* sinoite (Si2N2O), +3% (010) biaxial strain, out-of-plane dimension fixed: GGA-PBE average electron effective mass 0.44 mₑ
* ordered InP0.5Sb0.5 (space group R3m): SevenNet-l3i5 (machine-learned potential) lowest q = 0 optical phonon frequency ν_opt (minus sign if imaginary) 45.44 cm-1
* SbBiSe2Te (space group R3m): SCAN calculated smallest valence-to-conduction band gap at the same k-point 0.213 eV [lab value: SbBiSe2Te (tetradymite solid solution, R-3m): band gap = 0.3 eV (77 K, scanning tunneling spectroscopy)]
* ordered K0.5Na0.5F (space group R-3m): CHGNet 0.3.0+D3(BJ) (machine-learned potential) cell volume per atom 15.7 A^3/atom
* rock-salt GeTe (space group Fm-3m), at 2 GPa: PBE0 (remark: doubtful: the step to a band edge, which was taken from another method's bands, may not hold here) calculated smallest valence-to-conduction band gap at the same k-point 0.768 eV
* ordered In0.125Ga0.875Se0.875S0.125 (space group P3m1), [11-20] axis strained uniaxially by -1%: PBE+D3(BJ) cell volume per atom 24.7 A^3/atom
* Mo1 S1 Se1, 2D sheet, under an in-plane biaxial strain of -3%: GGA-PBEsol calculated smallest valence-to-conduction band gap at the same k-point 1.573 eV
* TaTiC2 (tantalum titanium carbide) (space group P4/mmm), [100] axis strained uniaxially by +1.6%: GGA-PBE cell volume per atom 10.9 A^3/atom